We ran SCAN on SrPb3Se4 [Cmmm] and found that its average volume per atom is 30 Å³ per atom.

We ran DFT (PBEsol) on orthorhombic ordered Ge₀.₂Si₀.₈C [Imm2] (remark: doubtful) and found that its ε(0) is 11.

When tetragonal Al₄Ga₃La₂Zn [P4̄m2] is calculated with DFT (PBEsol), the density of states within about 0.2 eV of the Fermi energy is 0.436 states/eV per atom.

We ran HSE06 hybrid DFT on tetragonal Ba₄BiOSb [I4mm] (remark: doubtful: it includes the strain energy of another functional's geometry) and found that its E_form is -1.6 eV per atom.

When In2S [Cmcm] (-4.5% biaxial strain in the (001) plane) is calculated with HSE12s (remark: without LO-TO splitting), the highest-frequency Γ mode without LO–TO splitting is 212 cm^-1.

We ran HISS+SOC on tetragonal AlMg₂Sn [I4/mmm] and found that its average volume per atom is 21 Å³ per atom.

Experiment gives BP (F-43m) a smallest direct gap of 4.25 eV (film, photo- and electroreflectance). When wurtzite BP (-3% (0001) biaxial strain) is calculated with M06-HF, the computed min. direct gap is 7.521 eV.

We ran r2SCAN+rVV10 on monoclinic CHgN₂ [P2₁/c] (-2.4% axial strain in the [001] direction) and found that its lowest optical-branch frequency at the BZ center (negative for an imaginary mode) is 29.96 cm^-1.

When WC-type BRu (+2% (101̄0) biaxial strain) is calculated with r2SCAN meta-GGA (remark: without LO-TO splitting), the highest-frequency Γ mode without LO–TO splitting is 516 cm^-1.

When trigonal Cd₂S₃Se₃Zn₄ [P3m1] (+0.5% (101̄0) biaxial strain) is calculated with DFT (PBEsol), the lowest optical-branch frequency at the BZ center (negative for an imaginary mode) is 27.42 cm^-1.

When cubic AuBiIn [F4̄3m] is calculated with PET-OMat-S (machine-learned potential) (remark: without LO-TO splitting), the highest-frequency Γ mode without LO–TO splitting is 88 cm^-1.

We ran EAM (force field) on tetragonal FePd₅Pt₂ [I4/mmm] and found that its G_VRH is 66.21 GPa, its VRH-averaged elastic modulus E is 181.8 GPa, its Γ-point frequency of the computational cell's topmost phonon branch is 236.9 cm^-1, its enthalpy of mixing ΔH_mix from the Pm3̄m end members PtPd₃ and PtFe₃ is -23.92 meV/atom, its polycrystalline Poisson's ratio ν (Hill average) is 0.373 and its isotropic aggregate VP is 4.786 km s⁻¹.

We ran DFT (PBEsol) on trigonal C₆Si₅Sn [P3m1] (remark: without LO-TO splitting) and found that its highest-frequency Γ mode without LO–TO splitting is 921 cm^-1.

We ran MACE-MPA-0 (machine-learned potential) on cubic CoCu₇ [Fm3̄m] (remark: not the ground state) and found that its bulk elastic modulus is 134 GPa.

We ran DFT (PBEsol) on monoclinic Ag₂CdSSe₃Si [Cm] (+2% (001) biaxial strain) and found that its energy difference ΔE with respect to the unstrained lattice is 2.978 meV/atom and its average of the two in-plane principal stresses (tension taken as positive) is 0.981 GPa.

We ran vdW-DF2 on spinel GeNi₂O₄ and found that its magnetization M is 0.6 Bohr magnetons per atom.

When rhombohedral IrNi₃Sc₂ [R3̄m] is calculated with DFT (PBEsol), the lowest optical-branch frequency at the BZ center (negative for an imaginary mode) is 89.85 cm^-1.

When trigonal Al₂As₃B [P3m1] (at p = 4.5 GPa) is calculated with DFT (PBEsol), the lowest optical-branch frequency at the BZ center (negative for an imaginary mode) is 54.51 cm^-1, the lattice thermal conductivity (κxx + κyy + κzz)/3 at room temperature is 30.30 W/(m·K), the κ_lat ⊥ c at room temperature is 33.94 W/(m·K) and the directionally averaged lattice thermal conductivity at room temperature without isotope scattering is 30.50 W/(m·K).

When tetragonal SnZnZr₂ [I4/mmm] is calculated with HSE06 hybrid DFT, the computed bandgap is 0.0 eV.

When tetragonal Ge₂Nb₂Y [I4/mmm] is calculated with DFT (PBEsol), the lowest optical-branch frequency at the BZ center (negative for an imaginary mode) is 139.5 cm^-1, the ρab (phonon-limited, 300 K) is 9.892 μΩ-cm, the ρc (phonon-limited, 300 K) is 24.52 μΩ-cm, the electron-phonon coupling constant λ is 0.194 and the electronic mean free path ℓ at room temperature is 16.36 nm.

When hexagonal BaCu₄La [P6/mmm] is calculated with PET-OMat-S (machine-learned potential) (remark: without LO-TO splitting), the highest-frequency Γ mode without LO–TO splitting is 167 cm^-1.

When Cs2CdO2 [I4/mmm] (on the lattice of Rb2CdO2) is calculated with M11, the computed bandgap is 7.9 eV.

We ran HSE06 hybrid DFT on tetragonal CuNa₂RbS₂ [I4/mmm] and found that its lowest optical-branch frequency at the BZ center (negative for an imaginary mode) is 11.76 cm^-1.

We ran HSE06 hybrid DFT on cubic AgCo₄Nb [F4̄3m] (remark: doubtful: the run may have ended in a false, metastable or unconverged electronic or spin state) and found that its lowest optical-branch frequency at the BZ center (negative for an imaginary mode) is -233.6 cm^-1.

When ScAuO3 [Cmmm] is calculated with DFT (PBEsol), the bulk elastic modulus is 156 GPa.

We ran HSE06 hybrid DFT on β-BMo [Cmcm] (+3.6% (100) biaxial strain) and found that its density of states within about 0.2 eV of the Fermi energy is 0.370 states/eV per atom, its mean Fermi velocity ⟨vF⟩ is 6.940 10⁵ m/s, its energy difference ΔE with respect to the unstrained lattice is 51.99 meV/atom and its average of the two in-plane principal stresses (tension taken as positive) is 21.68 GPa.

We ran optB86b-vdW on Ni4AgSb [C2/m] (remark: doubtful: it includes the strain energy of another functional's geometry) and found that its E_form is 0.0 eV per atom.

When monoclinic Pb₃S₄Sn [C2/m] is calculated with optPBE-vdW (remark: without LO-TO splitting), the highest-frequency Γ mode without LO–TO splitting is 226 cm^-1.

We ran HSE06 hybrid DFT on Al3Si2N3O4 [I-4m2] and found that its density of states within about 0.4 eV of the Fermi energy is 0.075 states/eV per atom.

When cubic Fe₂GaMn [Fm3̄m] (in the MnFe₂Si lattice) is calculated with DFT (PBEsol), the nearest-neighbor distance averaged over all atoms is 2.390 Å and the mean Ga-site bond distance (CN = 8) is 2.390 Å.

We ran DFT (PBEsol) on Ba2MgAl7 [P-4m2] and found that its bulk elastic modulus is 52 GPa.

When tetragonal GaNaO₄Pb [I4̄] (in the NaGaGeO₄ lattice) is calculated with r2SCAN meta-GGA, the computed bandgap is 1.9 eV.